DFT results

| crystal | symmetry | case | expt. | theory | remark | result |
|---|---|---|---|---|---|---|
| Ca2MnOsO6 | P21/c | - | - | DFT-r2SCAN | - | maximum local magnetic moment 3.07 μ_B; magnetization 0.10 T; unsigned degree of spin polarisation at EF 99 %; energy gain of the FM state over the most stable alternative spin configuration -63 meV per magnetic atom |
| Ce4Ni2C4N | Pmmm | - | - | DFT-r2SCAN | - | density 7.64 g/cm3; energy relative to competing phases 30 meV/atom; cohesive energy Ec 6.06 eV atom⁻¹; D(EF) 1.02 per eV per atom |
| LiBa2OsO6 | Fm-3m | compare: elements | volume = 13.31 Å³/atom (diffraction) | DFT (LDA) | - | V0 (LDA) 12.44 Å3/atom; E_form calculated within the LDA -2.416 eV atom⁻¹; maximum atomic moment m_max within the LDA 0.00 μ_B |
| TlFeF4 | C2/c | - | - | r2SCAN+U | - | largest altermagnetic band splitting 0.49 eV; mean altermagnetic band splitting 0.083 eV; altermagnetic (AM) stabilisation energy ΔE = min(E_non-AM) − min(EAM) 0.4 meV per magnetic atom |
| Ruddlesden–Popper Sr3Ru2O7 | I4/mmm | - | - | DFT-r2SCAN | the magnetic order is undecided | maximum local magnetic moment 1.14 μ_B; magnetization 0.30 T; unsigned degree of spin polarisation at EF 84 %; energy gain of the FM state over the most stable alternative spin configuration 0.0 meV per magnetic atom |
| cubic perovskite CsCaCl3 | Pm-3m | - | - | the RPA on formation and cohesion (on PBEsol's orbitals) | - | formation energy from exact exchange plus RPA correlation (EXX+RPA) -2.59 eV atom⁻¹; cohesive energy E_coh from ACFDT-RPA 3.65 eV atom⁻¹ |
| Mo5O14Cl2 | Pc | - | - | r2SCAN+rVV10 | - | magnetization M 0.00 μB/atom |
| TaSbO3 | I-4 | - | - | r2SCAN+D4 | - | average volume per atom 15.2 Å3/atom |
| Sc2TiIr5B2 | P4/mbm | - | - | DFT-PBEsol | - | magnetization M 0.00 μB/atom |
| Ba2SiO4 | P-3m1 | - | Ba2SiO4 (orthorhombic, Pnma): formation enthalpy = -2272.3 kJ/mol, or -3.3644 eV/atom (298 K) | DFT-r2SCAN | - | E_f -3.17 eV atom⁻¹ |
| AgAlS2 | P3m1 | - | - | r2SCAN+rVV10 | - | E_f -0.85 eV atom⁻¹ |
| K4Ag(CO3)2F2 | Cmce | - | - | DFT-r2SCAN | - | average volume per atom 15.6 Å3/atom |
| MgCu4Si | F-43m | - | - | DFT-r2SCAN | - | average volume per atom 13.1 Å3/atom |
| Ir3H8 | Pm-3m | - | - | DFT-r2SCAN | - | magnetization M 0.00 μB/atom |
| Cr2O(PO4) | C2/c | - | - | r2SCAN+U | - | density 3.99 g/cm3; energy relative to competing phases 38 meV/atom |
| Gd2GaAl3 | R-3m | - | - | DFT-r2SCAN | - | average volume per atom 20.2 Å3/atom |
| Cu3Mg2O6 | C2/m | - | - | DFT-r2SCAN | - | maximum local magnetic moment 0.63 μ_B; magnetization 0.00 T; energy gain of the FM state over the most stable alternative spin configuration -19.7 meV per magnetic atom |
| Ba2Mg(BO3)2 | R-3m | - | - | r2SCAN, harmonic | - | lowest zone-centre optical mode frequency calculated with r2SCAN (negative if imaginary) 62 cm⁻¹; max. phonon frequency at q = 0 (r2SCAN, without NAC) 1228 cm⁻¹; r2SCAN frequency of the softest cell-doubling mode (imaginary shown as negative) 47 cm⁻¹; r2SCAN imaginary soft-mode frequency (most negative value, 0 if none) 0 cm⁻¹; maximum phonon wavenumber at the r2SCAN level 1330 cm⁻¹; mean vibrational frequency from the r²SCAN functional 458 cm⁻¹ |
| SrYb2I6 | P-62m | - | - | r2SCAN+rVV10 | - | density 6.25 g/cm3; energy relative to competing phases 130 meV/atom; cohesive energy Ec 3.36 eV atom⁻¹ |
| Na6CdSn2 | P-62m | - | - | DFT-r2SCAN | - | E_f -0.13 eV atom⁻¹ |
| Cs2TlAlH6 | Fm-3m | - | - | DD-r2SCANH with spin-orbit coupling | - | theoretical E_gap 2.21 eV |
| Hf(SO4)(SeO3) | Pmn21 | - | - | DFT-r2SCAN | - | average volume per atom 15.4 Å3/atom |
| LaMg2RuO6 | P21 | - | - | DFT-r2SCAN | - | maximum local magnetic moment 1.52 μ_B; magnetization 0.00 T; energy gain of the FM state over the most stable alternative spin configuration -23 meV per magnetic atom |
| Cs3KPd | Pm-3m | - | - | DFT-PBE | - | average volume per atom 71.8 Å3/atom |
| TlTaSe2 | P-6m2 | - | - | DFT-r2SCAN | - | E_f -0.76 eV atom⁻¹ |
| K3SbS2F4 | P-1 | - | - | DFT-r2SCAN | - | magnetization M 0.00 μB/atom |
| Ni6Ge2P | P-62m | - | - | DFT-PBEsol | - | E_f -0.47 eV atom⁻¹ |
| SrLu2O2F4 | Aea2 | - | - | r2SCAN+rVV10 | - | density 7.29 g/cm3; energy relative to competing phases 9 meV/atom; cohesive energy Ec 6.48 eV atom⁻¹ |
| TlAlSiTe4 | I222 | - | - | HSEsol | - | average volume per atom 33.0 Å3/atom |
| I | Im-3m | - | - | DFT-PBE | - | magnetization M 0.10 μB/atom |
| PdCl2 | C2/c | - | - | optB86b-vdW | - | theoretical Eg^dir 1.18 eV |
| NiMn2Cl6 | Pnnm | - | - | a study of an altermagnet's splitting in HSE06 (with r2SCAN+U's k-mesh correction) | - | HSE06-calculated average altermagnetic (AM) splitting of opposite-spin bands 0.086 eV |